Calculated properties

GW (G0W0 from PBEsol) predicts that Al5InN6 (P4/mmm) has a theoretical smallest direct gap of 4.928 eV. DFT-HSE06 gives SnGeO4 (P-3m1) a theoretical smallest direct gap of 3.826 eV. vdW-DF-C09 predicts that CdSiN2 (R3m) (on the lattice of ZnSiN2) (remark: doubtful: the gap is so narrow that the bands may be crossed or inverted) has a theoretical smallest direct gap of 0.118 eV. B3LYP predicts that Zn3As2 (Ia-3) (remark: doubtful: the step to a band edge, which was taken from another method's bands, may not hold here) has a theoretical smallest direct gap of 1.308 eV. Experimentally, Zn3As2 (I41/acd) has a band gap of 1.0 eV. mBJ gives Pb2ZrSnO6 (Fm-3m) (at 5 GPa) a theoretical smallest direct gap of 3.725 eV. DFT-r2SCAN predicts that vacancy-ordered double perovskite SnCs2Cl6 (+0.75% biaxial strain in the (001) plane) has a theoretical smallest direct gap of 3.199 eV. In the lab, unstrained SnCs2Cl6 (cubic vacancy-ordered perovskite, Fm-3m) shows an optical gap of 4.4 eV (powder, optical absorption). GW (G0W0 from PBE) predicts that half-Heusler TiCoSb (F-43m) (at 6 GPa) has a theoretical smallest direct gap of 2.144 eV. PBE0 predicts that SnSi2Ge3 (I-4m2) (+1.5% biaxial strain in the (001) plane) has a theoretical smallest direct gap of 1.292 eV. DFT-PBEsol gives a freestanding sheet of GaSe (-0.8% biaxial strain in its plane) a theoretical smallest direct gap of 2.402 eV. GLLB-SC predicts that Zn3S2Se (P3m1) (+3.6% biaxial strain in the (0001) plane) has a theoretical smallest direct gap of 2.579 eV. DFT-r2SCAN gives alpha-quartz SiO2 (P3221) a theoretical smallest direct gap of 6.606 eV. When SiO2 (P42/mnm) is measured, the optical gap is 8.75 eV (single crystal, 290 K, optical absorption threshold). GW (G0W0 from PBE) gives Sc2InGaN4 (Pmm2) a theoretical smallest direct gap of 2.880 eV.